GaAlN2 [R3m], +3.6% biaxial strain in the (0001) plane, other dimensions held by HSE06 → calculated minimum direct band gap 3.379 eV
gallium(III) antimonide by HSE06 → calculated minimum direct band gap 0.783 eV; vs measured: band gap 0.72 eV (cubic, 300 K)
AlBN$_2$ [R3m, no. 160] by M11 → calculated minimum direct band gap 10.73 eV
β-SrCN2 [R-3m], at 2 GPa by HSE06 → calculated minimum direct band gap 5.517 eV
Rb$_2$Li$_2$CaZnSe$_4$ [C222, no. 21] by PBE0 → calculated minimum direct band gap 3.988 eV
AlB$_2$N$_3$ [I-4m2, no. 119], (001)-plane biaxial strain: +1% by HSE06 → calculated minimum direct band gap 4.927 eV
BeMg3SeTeS2 [Cm], +1.6% uniaxial strain along [010], other dimensions held by DD-r2SCANH+SOC → calculated minimum direct band gap 4.100 eV
BeZn$_3$S$_4$ [P-43m, no. 215], uniaxial ε_[001] = +1.6%, ε$_⊥$ = 0 by HSE06 → calculated minimum direct band gap 3.914 eV
Zn3Pb2SiP6 [C2] by HSE06 → calculated minimum direct band gap 0.680 eV
ordered In$_{0.5}$Al$_{0.5}$As$_{0.25}$P$_{0.75}$ [P3m1, no. 156] by HSE06 → calculated minimum direct band gap 1.689 eV
LiCuSc$_2$S$_4$ [I-42m, no. 121] by r2SCAN → calculated minimum direct band gap 1.923 eV
Sr$_2$ZnO$_3$ [Pnma, no. 62], (100)-plane biaxial strain: +1% by HSE06 → calculated minimum direct band gap 4.219 eV
ordered Mg$_{0.5}$Cd$_{0.5}$O [R3m, no. 160], 2 GPa by r2SCAN → calculated minimum direct band gap 1.228 eV
BeZn3O4 [I-42m], at 5 GPa by HSE06 → calculated minimum direct band gap 3.463 eV
magnesium fluorozirconate [Fm-3m, no. 225] by r2SCAN → calculated minimum direct band gap 7.528 eV
KLi2Sb [R3m] by B3LYP → calculated minimum direct band gap 1.484 eV
SrSb2SnO6 [R3], +4.5% uniaxial strain along [0001] by evGW@r2SCAN → calculated minimum direct band gap 5.503 eV
Li2RaGeSe4 [I-42m], -0.8% biaxial strain in the (001) plane by B3PW91 → calculated minimum direct band gap 2.836 eV, E(ε) − E(0) 0.755 meV/atom, average in-plane normal stress (+ tensile, − compressive) -0.515 GPa
Ag$_2$HgGeTe$_4$ [I-4, no. 82], (001)-plane biaxial strain: -0.75% by B1WC → calculated minimum direct band gap 0.500 eV
SiC [Pnnm] by TASK → calculated minimum direct band gap 2.560 eV; vs measured: SiC (cubic, F-43m): smallest direct gap 6.0 eV (300 K)
ScNbO4 [Cmc21], +2.4% biaxial strain in the (001) plane, other dimensions held by PBEsol → calculated minimum direct band gap 2.786 eV; vs measured: unstrained ScNbO4 (monoclinic wolframite-type, P2/c): band gap 4.8 eV (powder, UV-vis diffuse reflectance)
K2YBiS4 [P2/m] by evGW0@PBEsol → calculated minimum direct band gap 3.319 eV
potassium tetrahydrogallate [F-43m, no. 216] by PBEsol → calculated minimum direct band gap 4.776 eV
Cd$_3$SeTe$_2$ [Pmm2, no. 25] by TPSSh → calculated minimum direct band gap 1.223 eV
YSc$_6$InN$_8$ [Cmmm, no. 65] by HSE06 → calculated minimum direct band gap 1.454 eV
CsNa$_2$BN$_2$ [I4/mmm, no. 139] by HSE06 → calculated minimum direct band gap 3.625 eV
KNa$_2$Au$_3$P$_2$ [R-3m, no. 166], +3% shear deformation between [1-100] and [0001] by HSE06 → calculated minimum direct band gap 1.200 eV, E(ε) − E(0) 0.948 meV/atom, tangential stress 0.427 GPa
ordered In$_{0.4}$Ga$_{0.2}$Al$_{0.4}$As [I-4m2, no. 119], in the In$_2$GaAl$_2$P$_5$ lattice by DD-r2SCANH+SOC → calculated minimum direct band gap 1.898 eV
CaMgBiCl [R-3m] by GW (G0W0 from HSE06) → calculated minimum direct band gap 2.318 eV
ZrSiC$_2$ [P3m1, no. 156], 2.5 GPa by HSE06 → calculated minimum direct band gap 1.439 eV
dicadmium stannate [Pbam, no. 55], [001] axis strained uniaxially by +2.25% by DD-RSH-CAM → calculated minimum direct band gap 3.114 eV
LiAu2SbS4 [I-4] by HSE06 → calculated minimum direct band gap 0.965 eV, direction-averaged hole mass m$_h$ (harmonic mean) 0.510 m₀